[r2SCAN meta-GGA] Al₂SbBi (R3m, #160): V/N = 30.7 Å3/atom
[PBE+D3(BJ)] NbWS₂Se₂ (P3m1, #156): heat of formation = -0.88 eV atom⁻¹
[HSE03] HfSeTe, two-dimensional (2D) nanosheet, in the MoSeTe lattice (remark: doubtful: this k-mesh is coarse for a metal): vacuum work function = 4.56 eV
[DFT-LDA] 3R-moly disulfide: calculated band gap Eg = 0.69 eV
[DFT (PBEsol)] rutile tin(IV) oxide (remark: without LO-TO splitting): highest Γ-point phonon frequency = 733 cm^-1 [expt.: highest zone-centre phonon 782 cm⁻¹ (rutile, single crystal, B2g, Raman active)]
[DFT-LDA] Nb₄CN₃ (P3̄m1, #164), biaxially strained by -1.6% in the (112̄0) plane: electronic density of states near the Fermi level (within about 0.2 eV) = 0.297 states/eV per atom
[DFT (PBE)] Cs4V2S5 (Cm), -2.4% biaxial strain in the (010) plane: net magnetic moment μ = 0.36 μB/atom
[DFT (PBE)] PbGePBi (R3m, #160): heat of formation = 0.32 eV atom⁻¹
[GFN1-xTB (tight binding)] Bi₃SbSeTe₅ (Cm, #8), biaxially strained by -1% in the (100) plane: V/N = 29.3 Å3/atom
[DFT (PBE)] La4Fe5As8 (Amm2): largest local magnetic moment (spin contribution) = 1.820 μ_B
[PET-OMat-S (machine-learned potential)] SnSSe (P2/m, #10) (remark: doubtful: it includes the strain energy of another functional's geometry): heat of formation = -0.34 eV atom⁻¹
[PW91] BaCaTi₂O₆ (P4/mmm, #123), +2% axial strain along [001] at fixed cross-section: conduction-band effective mass = 0.57 m0
[PBE+D3(BJ)] wurtzite magnesium monoxide (P6₃mc, #186), -2.4% [11̄00] uniaxial strain: calculated lowest direct bandgap = 3.256 eV [expt.: unstrained MgO (Fm-3m): band gap 7.8 eV]
[DFT (PBEsol)] CoZnAsBr (R3m, #160): V/N = 19.5 Å3/atom
[PET-OMAD-S (machine-learned potential)] Cs₂NaPb₃I₉ (P3̄m1, #164): lowest zone-center optical phonon frequency (negative if imaginary) = -70.61 cm^-1
[r2SCAN meta-GGA] antimonic oxide (Sb₂O₅) (P2₁/c, #14): conduction-band effective mass = 0.25 m0